DFT results

Formula & Space group & System & Theory & Remark & Calculated electronic band gap [eV] & experiment \\
\hline
arsenic dioxide & #4 & - & rVV10 & - & 2.04 & - \\
BaIr & R-3m & at 8 GPa & DFT-r2SCAN & - & 0.00 & - \\
Hf$_3$Al$_2$B$_4$ & #155 & - & HISS & - & 0.00 & - \\
ZrPb & #63 & - & DFT-HSE06 & - & 0.00 & - \\
CuHg$_2$GaS$_4$ & #121 & - & DFT-r2SCAN & - & 0.25 & - \\
Cr2IrRh & P4/mmm & - & PBEsol+DMFT & - & 0.00 & - \\
MgPb$_2$Sn$_2$Te$_5$ & #44 & - & DFT-HSE06 & - & 0.56 & - \\
Zn$_5$SeTe$_4$ & #119 & - & HISS & - & 2.46 & - \\
Ca$_5$NbO$_6$ & #12 & uniaxial [100] strain of -1.2% & DFT-HSE06 & - & 0.00 & - \\
Ba$_2$CoGe & #8 & - & DFT-HSE06 & - & 0.00 & - \\
GaZn$_5$ & #164 & with the lattice vectors of GaAl$_5$ & DFT-PBEsol & - & 0.00 & - \\
Li$_2$PdH$_4$ & #139 & - & HSE12s & - & 2.48 & - \\
AsCl$_2$Br & #1 & under 6 GPa pressure & HSE06+D3 & - & 2.35 & - \\
Sr2RuGaN & P4/mmm & - & optPBE-vdW & - & 0.00 & - \\
Ba2SiTe4 & P21/m & - & DFT-HSE06 & - & 1.88 & - \\
silver aluminum selenide & #115 & (001) biaxial strain, ε = +2.4% & mBJ+SOC & - & 1.64 & unstrained AgAlSe2 (I-42d): band gap = 2.55 eV \\
Ag7Cu & Fm-3m & on the lattice of Pt7Cu & DFT-HSE06 & - & 0.00 & - \\
In$_5$P$_4$Sb & #8 & - & DFT-HSE06 & - & 0.74 & - \\
Mg3Ag2Zn & Cmmm & - & DFT (LDA) & - & 0.00 & - \\
MnNi3Ga2 & P-3m1 & +0.75% biaxial strain in the (0001) plane & DFT-r2SCAN & - & 0.00 & - \\
CaAgTeI & R-3m & - & SCAN & - & 2.27 & - \\
MgCd$_2$S$_3$ & #71 & - & DD-RSH-CAM & - & 2.06 & - \\
Ba2LaRuO6 & P-1 & +1% biaxial strain in the (100) plane, other dimensions held & DFT-HSE06 & not the ground state & 2.23 & - \\
NaGaS2 & P-3m1 & - & GW (G0W0@HSE06) & - & 3.19 & - \\
Ti2AlN & R3m & - & r2SCAN+D3(BJ) & - & 0.00 & Ti2AlN (MAX phase, P63/mmc): band gap = 0 eV (a metal, no gap) \\
Te2Se & P63mc & at 3 GPa & GLLB-SC & - & 0.61 & - \\
NaAgYInI6 & R3 & +2% biaxial strain in the (0001) plane, other dimensions held & MN15 & - & 4.72 & - \\
SrScInO4 & Cmc21 & - & AK13 & - & 4.42 & - \\
Li$_2$ScGaTe$_4$ & #82 & - & DFT-HSE06 & - & 2.23 & - \\
ZnSb$_2$ & #71 & with the lattice vectors of MgSb$_2$ & DFT-PBEsol & - & 0.00 & - \\
InB$_3$AsSb$_3$ & #156 & - & DFT-HSE06 & - & 0.00 & - \\
Ti$_4$PN$_2$S & #187 & - & HSE12s & - & 0.00 & - \\